* La3CuGeSe7 (P6_3): r2SCAN formation energy per atom -1.64 eV per atom
* sodium sulphite (Na2SO3) (P-3): LAK formation energy per atom -1.85 eV per atom [expt.: formation enthalpy -1100.8 kJ/mol (298 K)]
* rock-salt lead(II) selenide: r2SCANh formation energy per atom -0.68 eV per atom [expt.: formation enthalpy -102.9 kJ/mol (298 K)]
* spinel zinc cobaltite: BLYP formation energy per atom -1.33 eV per atom
* CsCl-type TmCd (Pm-3m): OFR2 formation energy per atom -0.33 eV per atom
* Ca-Zn compound CaZn2 (Imma): r2SCAN+D4 formation energy per atom -0.29 eV per atom [expt.: formation enthalpy -22.5 kcal/mol (298 K)]
* dysprosium vanadate (DyVO4) (I4_1/amd): MS2 formation energy per atom -3.11 eV per atom
* Ag7PbP3S12 (P21/c): HSEsol (remark: it relaxed far from the starting structure) formation energy per atom -0.31 eV per atom
* CdI2-type titanium ditelluride: PBE formation energy per atom -0.70 eV per atom [expt.: formation enthalpy -50.9 kcal/mol]
* fluorite-type AuIn2: r2SCAN formation energy per atom -0.31 eV per atom [expt.: formation enthalpy -18 kcal/mol, or -0.26 eV/atom (298.15 K)]
* layered lithium cobaltate (R-3m): rVV10 formation energy per atom -1.68 eV per atom [expt.: formation enthalpy -679.6 kJ/mol (powder, 300 K)]
* rutile stannic oxide (P4_2/mnm): r2SCAN formation energy per atom -1.87 eV per atom [expt.: formation enthalpy -138.8 kcal/mol (rutile)]
* LuCoC2 (lutetium cobalt carbide) (Amm2): vdW-DF3-opt2 formation energy per atom -0.40 eV per atom
* Ti2InC MAX phase: optB86b-vdW formation energy per atom -0.74 eV per atom
* Mg7Si4O14(OH)2 (C2): PBEsol formation energy per atom -2.67 eV per atom
* wurtzite-derived Zn2PN3: r2SCAN formation energy per atom -0.55 eV per atom